First-principles data

Compound & Space group & Case & Functional & Remark & Result & lab value \\
\hline
PdSn3 & Cmce & +1% biaxial strain in the (001) plane & r2SCAN & - & longest Pd–neighbour distance in the first coordination sphere 2.966 Å; relative change in the (001) interplanar spacing -0.718 % & - \\
Nb$_2$MnCu$_9$ & P4/mmm, no. 123 & - & PBEsol & not the ground state; without LO-TO splitting & ω$_{max}$(Γ) 232 cm-1 & - \\
CuV2O6 & P-1 & - & rMS-RPBEl & - & largest on-site spin moment 0.646 Bohr magnetons & ordered moment = 0.72 μB (for Cu, assuming one of two possible magnetic structures, extrapolated to 0 K, by neutron diffraction, on a powder) \\
V$_3$MoCo$_3$Al & P$\bar{6}$m2, no. 187 & - & vdW-DF-C09 & - & DOS within ~0.2 eV of E$_F$ 1.094 states/eV per atom & - \\
AuTaS3 & Cmcm & at 16 GPa & r2SCAN & - & longest S–neighbour distance in the first coordination sphere 2.701 Å; volume change -11.50 % & - \\
Au$_6$Pd$_2$Sn$_3$Sb & Pmm2, no. 25 & - & MACE-MPA-0 (machine-learned potential) & - & softest optical mode frequency at q = 0 (negative if unstable) -37.17 cm-1 & - \\
Ti4Mn3Pd & P4/mmm & +0.8% uniaxial strain along [110] & r2SCAN & doubtful & net magnetization 0.16 μ_B/atom & - \\
LaGaSe$_2$ & Cm, no. 8 & - & PBEsol & - & formation enthalpy -1.42 eV per atom & - \\
SrCaSnP$_2$ & Cmc2$_1$, no. 36 & - & PET-MAD-S 1.6 (machine-learned potential) & - & bulk elastic modulus 44 GPa & - \\
C$_6$H$_4$FNO$_2$ & P$\bar{1}$, no. 2 & at 1.5 GPa & rVV10 & - & mean atomic volume 9.3 A^3/atom & - \\
CoNi$_3$Al$_4$ & Pmmm, no. 47 & ε$_{biax}$ = +2% in the (100) plane & r2SCAN & - & a-axis length 2.767 Å; cell parameter along the b axis 4.137 Å; c lattice constant 8.283 Å; density 6.007 g/cm^3; average nearest-neighbor distance 2.477 Å; shortest bond length from Al to its first coordination sphere 2.471 Å & - \\
CaMoN$_2$ & Pmmn, no. 59 & - & PET-OMat-S (machine-learned potential) & - & mean atomic volume 12.8 A^3/atom & - \\
HfVF$_6$ & Fm$\bar{3}$m, no. 225 & - & LDA & - & net magnetization 0.38 μ_B/atom & - \\
LaTaN$_2$O & Fmmm, no. 69 & initial structure: C2/m & HSEsol & - & absorption edge at α = 10 μm⁻¹ 2.190 eV; R at 589 nm 29.58 %; n(589 nm) 3.325; k (589 nm) 0.425; n(193 nm) 2.054; k (193 nm) 1.375 & - \\
Nb8Re & I4/mmm & at 4 GPa & r2SCAN & - & mean atomic volume 17.2 A^3/atom & - \\
Co$_7$In & Fm$\bar{3}$m, no. 225 & at 2.5 GPa & PBEsol & - & calculated electronic band gap 0.00 eV & - \\